Q: What does PBEsol give for ThAsSe (P4/nmm)?
A: The calculated band gap is 0.0 eV.
In experiments on ThAsSe (P4/nmm), the band gap is 0 eV (metallic, no gap).

Q: What does r2SCAN, fully quasi-harmonic give for SrBrCl (P-62m)?
A: The mean linear thermal expansion at 300 K in the full quasi-harmonic approximation by r2SCAN is 32.3 10⁻⁶/K.

Task: estimate the r2SCAN+rVV10, averaged at 300 K result for KMn2SbSe (Cmcm).
Answer: mean hole mass 1.35 mₑ

Task: estimate the HSE06 result for NaLuTi2O6 (R3).
Answer: calculated least direct gap 5.38 eV, density 5.56 g/cm³ and energy above competing phases 4 meV/atom